First-principles data

gallium bismuthide (#166) by PBEsol -> E$_{form}$ 0.15 eV per atom
CaZrO$_{2}$Se (#123) by PBEsol -> E$_{form}$ -2.54 eV per atom
HfSiO4 (C2/c) by MACE-MPA-0+D3(BJ) (machine-learned potential) -> E$_{form}$ -3.14 eV per atom [measured: HfSiO4 (I41/amd): formation enthalpy = -2050 kJ/mol (powder, 298 K, drop solution calorimetry)]
Mo$_{3}$Se$_{4}$Te$_{2}$ (#164) by rev-vdW-DF2 -> E$_{form}$ -0.33 eV per atom